DFT results

GaSiSe (space group R-3m) by r2SCAN+rVV10 -> formation energy from the elements -0.45 eV per atom
CaLuRu4Ge4 (space group P4/mmm) by r²SCAN -> volume per atom 17.7 A^3/atom
NaRuAs (space group P4/nmm) by the learned potential PET-MAD, at its own relaxed structure and not DFT's -> relaxed volume (MLIP only) 19.22 A^3/atom, formation energy ΔEf predicted by a machine-learned interatomic potential (MLIP) for its own relaxed structure -0.488 eV per atom, MLIP hull distance at the MLIP-optimized geometry -58 meV per atom
Sn2SF2 (space group Imm2) by rev-vdW-DF2 -> volume per atom 20.2 A^3/atom
matlockite (PbClF) (space group P4/nmm) by HSE06+D3 -> theoretical band gap 4.55 eV [experiment: band gap 5.2 eV (single crystal, reflection spectroscopy)]
BeB2C2 (space group P-4n2) by r²SCAN -> volume per atom 6.3 A^3/atom
chalcopyrite LiInSe2 (space group I-42d) by GGA-PBE -> formation energy from the elements -0.88 eV per atom
CaNiSn (space group P4/nmm), species: O2 by r²SCAN -> exothermicity of the O2 uptake reaction 11.66 eV per molecule, O2 uptake by weight in the first reaction step 1.1 %
Ho5O5Br3Cl2 (space group P4/n) by r²SCAN -> volume per atom 21.6 A^3/atom
Zr5NiSn3 (space group P63/mcm) by r²SCAN -> volume per atom 21.0 A^3/atom
AcCmTl2Po4 (space group I-4m2) by r²SCAN -> largest atom-resolved magnetic moment 6.91 Bohr magnetons, magnetisation μ0M 0.00 T, E(lowest non-FM order) − E(FM) -5.6 meV per magnetic atom
Mg5SeS4 (space group R-3m) by r2SCANh -> theoretical smallest direct gap 4.24 eV, ρ_calc 3.01 g/cm³, signed distance to the hull of all other phases (positive above) 11 meV per atom
Sr2IrH5 (space group P4/nmm) by GGA-PBE -> theoretical smallest direct gap 0.65 eV
TiOsB (space group Cmcm) by GGA-PBE -> magnetic moment per atom 0.00 μB per atom
Rb3Mn2F7 (space group I4/mmm) by r2SCAN+U -> ρ_calc 4.13 g/cm³, signed distance to the hull of all other phases (positive above) 0 meV per atom
Ba2BiH (space group P4/nmm), gap: HSE06, wavelength: 589, thickness: 500 by r2SCAN+rVV10 with independent particles and HSE06's gap, at long wavelengths -> independent-particle refractive index in the long-wavelength limit 2.99, long-wavelength birefringence in the independent-particle approximation 0.029